Simulation summary

Calculations on Co2PuSi2 (Fmmm) (under uniaxial strain of +0.75% in the [100] direction) with PBEsol yield a mean density of states in a window of roughly ±0.4 eV centred on EF of 1.737 states/eV per atom, a largest local magnetic moment (spin contribution) of 4.632 Bohr magnetons, an E_strain of 0.669 meV per atom and a σ (uniaxial, tension positive) of 2.009 GPa.
Calculations on InAl3S4F4 (P3m1) with GAM (remark: doubtful: it includes the strain energy of another functional's geometry) yield an enthalpy of formation of -1.57 eV per atom.
Calculations on Sr3Sc2O6 (I4/mmm) (+6.75% shear strain between [100] and [001]) with GW (G0W0 from r²SCAN) yield a calculated minimum vertical band gap of 4.105 eV.
Calculations on FeZrS2 (Pmma) with r2SCAN (remark: not the ground state) yield a calculated bandgap energy of 0.00 eV.
Experiment gives C4H21NO6 (P21/m) at ambient pressure a volume of 8.33 Å³/atom (150 K, diffraction). With LDA, we obtain for C4H21NO6 (P21/m) (at 1 GPa) (remark: doubtful: the cell isn't fully relaxed) a mean atomic volume of 6.3 Å³ per atom.
With HSE06, we obtain for Ni3ZnLa4O10 (P-1) a largest local magnetic moment (spin contribution) of 1.716 Bohr magnetons.
Calculations on LuTeF (Cmcm) with PET-MAD-S 1.6+D3(BJ) (machine-learned potential) yield a mean atomic volume of 23.0 Å³ per atom.
Calculations on Pd8CoFe2 (C2/m) (lattice fixed to that of Fe2CoNi8) with PBEsol yield a calculated bandgap energy of 0.00 eV.
Calculations on ZnPdPr2O6 (R-3) with PBEsol yield a calculated bandgap energy of 0.00 eV.
With r2SCAN, we obtain for Sn2CaSe3 (Immm) a mean atomic volume of 27.2 Å³ per atom.
Calculations on Na2InBiBr6 (R3) with MACE-MPA-0 (machine-learned potential) yield an enthalpy of formation of -1.23 eV per atom.
Calculations on PdTe2Br6 (P-1) (at 6 GPa) with rVV10 (remark: doubtful: the gap is so narrow that the bands may be inverted) yield a conduction-band effective mass of 0.40 mₑ.
With r2SCAN, we obtain for Ni2PtPdHf4Si4 (Pm) a conduction-band effective mass of 0.83 mₑ.
Calculations on CsLuZnF6 (P312) with r2SCAN yield a mean atomic volume of 19.7 Å³ per atom.
With rigid-ion Morse (force field), we obtain for Zn4CaSr3O8 (Pm) a mean atomic volume of 13.5 Å³ per atom.
Calculations on HgBe3S4 (P-43m) with PBEsol yield a lowest ω_opt(Γ) (< 0 if imaginary) of 86.18 cm^-1, a mean high-frequency relative permittivity of 6.462, an orientationally averaged refractive index in the long-wavelength limit of 2.542 and an optical birefringence (extraordinary minus ordinary) of 0.000.
With r2SCAN, we obtain for BiFeCu (P4/nmm) a mean density of states in a window of roughly ±0.2 eV centred on EF of 0.403 states/eV per atom, a DOS spin polarization near EF of -22.89 %, a G_Hill of 33.90 GPa, an isotropic Young's modulus in the Voigt–Reuss–Hill (VRH) scheme of 88.42 GPa, a second-order elastic constant C11 of 130.0 GPa and a second-order elastic constant C12 of 79.15 GPa.
Calculations on PtNb (Pmma) with vdW-DF-cx (remark: doubtful: it includes the strain energy of another functional's geometry) yield an enthalpy of formation of -0.66 eV per atom.
Calculations on Mo2Co2Si3Ge (P4mm) with BEEF-vdW yield an enthalpy of formation of -0.13 eV per atom.
Calculations on Al5Co2Ta (I4/mmm) with r²SCAN+rVV10 yield a mean density of states in a window of roughly ±0.2 eV centred on EF of 0.155 states/eV per atom.
With BLYP, we obtain for Ga2Ti6C (I4/mmm) (lattice fixed to that of V6Ga2C) a mean density of states in a window of roughly ±0.2 eV centred on EF of 1.165 states/eV per atom.
Calculations on V3MoC4 (P4/mmm) with r2SCAN yield a mean atomic volume of 9.3 Å³ per atom.
Calculations on Ni6PdCo (P-6m2) with r2SCAN yield a total magnetic moment per atom of 0.85 μB/atom.
With HSE06, we obtain for Ca2Sr2Sb2Se (I4/mmm) a mean atomic volume of 34.9 Å³ per atom.
Calculations on NbCr3Cu2S8 (R-3m) with PBEsol+DMFT yield a largest persistent d-electron local moment in the paramagnet of 3.063 Bohr magnetons and a largest instantaneous d-shell magnetic moment of 3.303 Bohr magnetons.
With MS1, we obtain for GaAu3Te4 (I-42m) a mean density of states in a window of roughly ±0.2 eV centred on EF of 0.532 states/eV per atom.
With PET-OMat-S (machine-learned potential), we obtain for Zn3CuPt4 (I4/mmm) (+1.5% (110) biaxial strain) a mean atomic volume of 14.6 Å³ per atom.
With optB88-vdW, we obtain for AgPt6Sc (P4/mmm) (remark: doubtful: it includes the strain energy of another functional's geometry) an enthalpy of formation of -0.54 eV per atom.
With r2SCAN, we obtain for Ni5RhMo2 (Amm2) a crystallographic density Dx of 10.14 g/cm3, a mean distance to the closest neighbouring atom of 2.513 Å, a cell parameter a of 4.262 Å, a lattice parameter b of 5.125 Å, a unit cell dimension c of 8.824 Å and a mean Ni-site bond distance (CN = 12) of 2.571 Å.
Calculations on B6P3AsSb2 (P3m1) with LAK yield a calculated bandgap energy of 0.70 eV.
Calculations on Pb5STe4 (R-3m) (+1.5% (11-20) biaxial strain) with GFN1-xTB (tight binding) yield an E_strain of 7.079 meV per atom and an average in-plane stress (σxx + σyy)/2 (tensile > 0) of 2.572 GPa.
With HSE06, we obtain for HfFeF6 (R-3) a largest local magnetic moment (spin contribution) of 3.753 Bohr magnetons.